Calculated properties

Task: estimate the WC result for SiGe (P-3m1) (-1.5% uniaxial strain along [0001]).
Answer: hole eff. mass (directional harmonic avg.) 0.177 m_0

Task: estimate the DFT (LDA) result for Br3 Cl3 Cs2 Pb2 (Cm) (+0.8% isotropic strain within the (100) plane).
Answer: hole eff. mass (directional harmonic avg.) 0.214 m_0, strain-induced change in total energy 0.369 meV per atom and mean in-plane stress (negative in compression) 0.237 GPa

Q: What does PBE+D3(BJ) give for Cl4 Hf1 (P2/c) (+1.5% isotropic strain within the (001) plane)?
A: The V/N is 27.9 Å³/atom.
Experiment gives unstrained Cl4 Hf1 (P2/c) a volume of 27.35 Å³/atom (diffraction).

Q: What does CHGNet 0.3.0 (machine-learned potential) give for cubic PbTiO3 (Pm-3m) (external pressure of 7.5 GPa)?
A: The minimum optical phonon frequency ω_min at the Γ point (imaginary modes negative) is -194.2 1/cm.

Q: What does AM05 give for Ir1 O4 Ta1 (P21/c)?
A: The calculated lowest direct bandgap is 0.768 eV.

Task: estimate the optB88-vdW result for N2 W1 (P-6m2) (uniaxial strain ε = +2% along [1-100]).
Answer: V/N 9.8 Å³/atom
In experiments on unstrained N2 W1 (R-3m), the volume is 13.18 Å³/atom (diffraction).

Task: estimate the DFT-PBE result for La1 O6 Ru2 Sb1 (R3).
Answer: DOS within ~0.2 eV of EF 0.687 states/eV per atom

Task: estimate the DFT (LDA) result for Pb1 S2 Sb2 Te2 (R-3m).
Answer: B0 50 GPa

Q: What does PET-MAD-S 1.6 (machine-learned potential) give for Al3P2As (P3m1) (+1.5% biaxial strain in the (10-10) plane)?
A: The V/N is 21.8 Å³/atom.

Q: What does MACE-MPA-0 (machine-learned potential) give for Al2 Er1 (Fd-3m)?
A: The V/N is 20.0 Å³/atom.

Task: estimate the DFT-r2SCAN result for Al1 As4 Ga3 (I-42m) (+1.5% isotropic strain within the (100) plane).
Answer: V/N 23.2 Å³/atom

Task: estimate the SevenNet-0 (machine-learned potential) result for TaGe2 (P6222) (+0.5% uniaxial strain along [0001]).
Answer: V/N 16.4 Å³/atom
When unstrained TaGe2 (P6222) is measured, the volume is 15.79 Å³/atom (diffraction).

Task: estimate the vdW-DF-cx result for F6 Rb2 Tl1 W1 (Fm-3m).
Answer: calculated energy band gap 0.00 eV

Task: estimate the DFT-PBEsol result for Ce2RuAlO6 (P4/mmm) (at 2.5 GPa).
Answer: relative volume change -1.127 %

Task: estimate the DFT-PBEsol result for CrB-type CuZr (remark: doubtful).
Answer: average electron speed at the Fermi level 2.435 10⁵ m/s

Task: estimate the DFT-r2SCAN result for Ni1 Pt2 Si4 Ti1 (Pm) (remark: doubtful: it includes the strain energy of another functional's geometry).
Answer: formation energy -0.54 eV atom⁻¹